monoclinic bismuth oxide by HSEsol => volume per atom 16.2 Å3/atom [lab value: volume = 16.47 Å³/atom (diffraction)]
monoclinic lithium trivanadate in #11 by vdW-DF2 => ΔHf -2.61 eV per atom
triclinic tungsten oxytetrafluoride in #2, cell and ions relaxed in r2SCAN+rVV10 by RPA => cohesion energy 4.85 eV per atom
tetragonal BaCuSeF in #129 by HSEsol => volume per atom 19.8 Å3/atom